DFT results

When AlCuRu2 (space group I-4m2) is calculated with GGA-PBEsol, the theoretical band gap Eg is 0.00 eV. In experiments on BiAu2 (Fd-3m), the volume is 20.87 Å³/atom (diffraction). When maldonite (BiAu2) is calculated with GGA-PBE, the V/N is 21.9 Å³ per atom. When GaAlN2 (space group R-3m) (+2% biaxial strain in the (11-20) plane) is calculated with GGA-PBEsol, the incompressibility is 214 GPa. When Al3P2As (space group P3m1) is calculated with GGA-PBEsol, the softest optical mode frequency at q = 0 (negative if unstable) is 74.98 1/cm, the mean κ_lat (T = 300 K) is 46.18 W m⁻¹ K⁻¹, the 300 K lattice thermal conductivity (LTC) transverse to the c axis is 52.57 W m⁻¹ K⁻¹, the lattice thermal conductivity in the c direction at 300 K is 33.40 W m⁻¹ K⁻¹ and the average κL at 300 K (isotopically pure) is 46.18 W m⁻¹ K⁻¹. When IrSn2 (space group Fm-3m) is calculated with GGA-PBEsol, the mean density of states in a window of roughly ±0.2 eV centred on EF is 0.437 states/eV per atom, the G_VRH is 37.36 GPa, the VRH-averaged elastic modulus E is 102.2 GPa, the elastic constant C11 is 183.8 GPa, the elastic constant C12 is 101.3 GPa and the elastic constant C44 is 34.97 GPa. We ran r2SCAN+SOC on TiP (space group P63/mmc) and found that its V/N is 15.5 Å³ per atom. We ran MACE-MPA-0 (machine-learned potential) on Mo2WTa (space group P2/m) and found that its softest optical mode frequency at q = 0 (negative if unstable) is 136.8 1/cm. When W2Al3 (space group I4/mmm) is calculated with r²SCAN, the V/N is 15.3 Å³ per atom. We ran DFT-LDA on ScInN2 (space group P3m1) (-3% biaxial strain in the (0001) plane, other dimensions held) and found that its strain energy is 31.62 meV per atom and its ⟨σ∥⟩ (tension positive) is -12.36 GPa. Experiment gives ZnS (F-43m) a Poisson's ratio of 0.29 (sphalerite, CVD material), a longitudinal speed of sound of 5.31 km/s (sphalerite), a transverse speed of sound of 2.776 km/s (295 K, Voigt-Reuss-Hill average of measured elastic constants) and a Debye temperature of 350 K (zinc blende, from elastic constants). When zinc-blende ZnS is calculated with GGA-PBEsol, the Voigt-Reuss-Hill Poisson ratio ν_VRH is 0.308, the polycrystalline P-wave velocity is 5.472 km/s, the transverse sound velocity vt of the polycrystalline aggregate is 2.883 km/s and the θD^el is 358.1 K. Measurements on TaC (Fm-3m) find a volume of 11.04 Å³/atom (diffraction). When rock-salt tantalum monocarbide is calculated with GGA-PBEsol, the V/N is 10.9 Å³ per atom. We ran GGA-PBEsol on PbLiF3 (space group Pm-3m) (in the LiBaF3 lattice) and found that its mean nearest-neighbour (NN) spacing is 2.149 Å and its ⟨d⟩ from the Pb site to its 12 NNs is 2.807 Å. Measurements on unstrained Pd (Fm-3m) find a volume of 14.71 Å³/atom (diffraction). We ran GFN1-xTB (tight binding) on palladium (Pd) (space group Fm-3m) (+2.25% (001) biaxial strain) and found that its V/N is 15.9 Å³ per atom. We ran GGA-PBEsol on cubic rhenium trioxide ((001) biaxial strain, ε∥ = +2.4%, ε⊥ = 0) and found that its mean nearest-neighbour (NN) spacing is 1.896 Å, its shortest Re–neighbor distance in the first coordination shell is 1.873 Å and its maximum first-shell bond length around rhenium is 1.918 Å. When CrB-type calcium monosilicide (at 8 GPa) is calculated with GGA-PBE (remark: doubtful), the Fermi-surface average of vF is 3.437 10⁵ m/s. When B3N2As (space group I-4m2) (+0.8% (001) biaxial strain) is calculated with GFN1-xTB (tight binding), the strain energy is 1.845 meV per atom and the ⟨σ∥⟩ (tension positive) is 4.417 GPa.